MACE-MPA-0 (machine-learned potential) gives wurtzite-derived ZnSiN2 ((001) in-plane biaxial strain of +0.5%) a volume of 10.7 Å³ per atom.
DFT (r2SCAN) gives BaSrLa2Au4Sn4 (C2/m) a volume of 28.4 Å³ per atom.
PET-MAD-S 1.6 (machine-learned potential) predicts that MoSi2-type Ti2Pd (#139) ((110) in-plane biaxial strain of -1.5%) has a volume of 15.7 Å³ per atom. Experiment gives unstrained Ti2Pd (I4/mmm) a volume of 16.00 Å³/atom (diffraction).
AM05 gives Ta4Pt (#166) a volume of 17.0 Å³ per atom.